Computed values

At the HSE06 level, Heusler NbRu2Al (uniaxial [001] strain of +1.6%) shows a volume of 14.5 Å³ per atom. In the lab, unstrained NbRu2Al (Fm-3m) shows a volume of 14.43 Å³/atom (diffraction).
According to LDA, SiGe [P-3m1, No. 164] has a volume of 20.9 Å³ per atom.
According to PBEsol, Ru2RhNiAl4 [Pmm2, No. 25] (uniaxial [100] strain of -3%) has a volume of 12.7 Å³ per atom.
At the LDA level, CsHF [C2/m, No. 12] (uniaxial [100] strain of +0.75%) (remark: doubtful: it relaxed to a cell whose proportions differ from the given one's by over 8%) shows a volume of 20.2 Å³ per atom.